Simulation summary

Formula & Space group & Case & Functional & Remark & Result & experiment \\
\hline
Sb2Se2Te & - & sheet & HSEsol & doubtful & calculated lowest direct bandgap 1.413 eV & - \\
ScGaAl2N4 & Pm & +4.5% biaxial strain in the (010) plane, other dimensions held & r²SCAN & without LO-TO splitting & highest-frequency Γ mode without LO–TO splitting 671 cm⁻¹ & - \\
chromium iron arsenide CrFeAs & #189 & - & PBE & not the ground state & volume 13.0 A^3/atom & - \\
epsilon-FeSi & P213 & - & SevenNet-l3i5 (machine-learned potential) & - & frequency of the lowest Γ-point optical mode (negative values denote imaginary frequencies) 139.3 cm⁻¹ & - \\
zinc-blende BP & - & - & PBEsol & - & volume 11.6 A^3/atom & volume = 11.68 Å³/atom (diffraction) \\
Bi$_3$Se$_4$Br & #12 & +1.6% [010] uniaxial strain & HSE06@PBE & - & calculated lowest direct bandgap 1.457 eV & - \\
Rb$_2$CdSe$_2$O$_6$ & #166 & - & PBE0@PBE & - & calculated lowest direct bandgap 6.462 eV & band gap = 4.75 eV (powder, UV-vis diffuse reflectance) \\
scandium tantalum oxide ScTaO$_4$ & #115 & under 5 GPa pressure & PBE & - & calculated band-gap energy 2.68 eV & - \\